TaTiN [Cmmm, no. 65], +1.8% shear, axes [100] and [001] by PBEsol -> density of states within about 0.2 eV of the Fermi level 0.551 states/eV per atom
ZnCuO₂ [P3m1, no. 156], under 12 GPa by PBE -> density of states within about 0.2 eV of the Fermi level 0.575 states/eV per atom, mean Fermi velocity 2.438 10⁵ m/s
WGe₂ [I4/mmm, no. 139] by r2SCAN+D3(BJ) -> density of states within about 0.2 eV of the Fermi level 0.201 states/eV per atom, mean Fermi velocity 4.740 10⁵ m/s
Rh by rSCAN -> density of states within about 0.2 eV of the Fermi level 1.259 states/eV per atom, mean Fermi velocity 6.324 10⁵ m/s, shear modulus (Hill average) 161.4 GPa, Young's modulus (Hill average) 406.9 GPa, elastic constant C11 444.9 GPa, elastic constant C12 202.2 GPa; vs experimental value: shear modulus = 153 GPa, Young's modulus = 378 GPa (fcc, 293 K, dynamic), C11 = 413 GPa (fcc, 300 K), C12 = 193.5 GPa (single crystal, 300 K)
α-MnTe [P6₃/mmc, no. 194], -1% equibiaxial strain in (0001) by PBEsol (remark: doubtful) -> density of states within about 0.2 eV of the Fermi level 0.191 states/eV per atom
NiCu2AuSn2 [I4mm] by WC -> density of states within about 0.2 eV of the Fermi level 0.343 states/eV per atom
Sn₂Ag₅Zr [Pmm2, no. 25] by vdW-DF-C09 -> density of states within about 0.2 eV of the Fermi level 0.440 states/eV per atom
NbTiO₄ [Cmmm, no. 65] by r2SCAN -> density of states within about 0.2 eV of the Fermi level 0.557 states/eV per atom, energy relative to the P-421m structure 3.68 meV/atom
As [Pm3̄m, no. 221] by LDA -> density of states within about 0.2 eV of the Fermi level 0.414 states/eV per atom, mean Fermi velocity 16.06 10⁵ m/s, shear modulus (Hill average) 42.95 GPa, Young's modulus (Hill average) 111.9 GPa, elastic constant C11 206.8 GPa, elastic constant C12 38.20 GPa; vs experimental value: As (R-3m): Young's modulus = 75.8 GPa
NiRu₅ [P6̄m2, no. 187], in the Ru₅Rh lattice by optB88-vdW -> density of states within about 0.2 eV of the Fermi level 1.014 states/eV per atom
Nb₃C₂ [P6₃/mmc, no. 194] by r2SCAN -> density of states within about 0.2 eV of the Fermi level 0.609 states/eV per atom
VHfNa₂O₄ [P4/mmm, no. 123] by PBEsol -> density of states within about 0.2 eV of the Fermi level 0.295 states/eV per atom, spin polarisation near the Fermi level 51.21 %, largest spin moment on one atom 1.828 μB
AlCo₂ [P3̄m1, no. 164] by r2SCAN -> density of states within about 0.2 eV of the Fermi level 0.508 states/eV per atom, spin polarisation near the Fermi level -33.94 %, largest spin moment on one atom 2.239 μB
TaNI, 2D form by PW91 -> density of states within about 0.2 eV of the Fermi level 0.749 states/eV per atom
Nb₅CN₄ [R3̄m, no. 166] by PBE -> density of states within about 0.2 eV of the Fermi level 0.485 states/eV per atom
Nb₂TaHfC₄ [P6̄m2, no. 187] by PBEsol -> density of states within about 0.2 eV of the Fermi level 0.314 states/eV per atom
MoNI [P6̄m2, no. 187], under 1.5 GPa by rev-vdW-DF2 -> density of states within about 0.2 eV of the Fermi level 0.496 states/eV per atom
PdPt₆Li [P4/mmm, no. 123] by PBE -> density of states within about 0.2 eV of the Fermi level 1.076 states/eV per atom
NbSi₄C₃Ge₂ [P3m1, no. 156] by WC -> density of states within about 0.2 eV of the Fermi level 0.380 states/eV per atom
ordered TiGa₀.₅Al₀.₅ [P4/mmm, no. 123], +4.5% strain along the [110] axis, no transverse cell relaxation by LDA -> density of states within about 0.2 eV of the Fermi level 0.879 states/eV per atom, mean Fermi velocity 3.338 10⁵ m/s
PbNaKN₂ [P4̄m2, no. 115], +1.5% strain along the [110] axis, no transverse cell relaxation by WC (remark: doubtful) -> density of states within about 0.2 eV of the Fermi level 0.190 states/eV per atom
NbZrPb₂O₆ [Fm3̄m, no. 225] by PBE -> density of states within about 0.2 eV of the Fermi level 0.390 states/eV per atom
PdPtSi₂ [Pmc2₁, no. 26] by revTPSS -> density of states within about 0.2 eV of the Fermi level 0.245 states/eV per atom
AlCr₂B₂ MAB phase, -0.5% equibiaxial strain in (100) by PBEsol -> density of states within about 0.2 eV of the Fermi level 0.465 states/eV per atom, energy relative to the unstrained cell 0.797 meV/atom, mean in-plane stress, positive in tension -2.699 GPa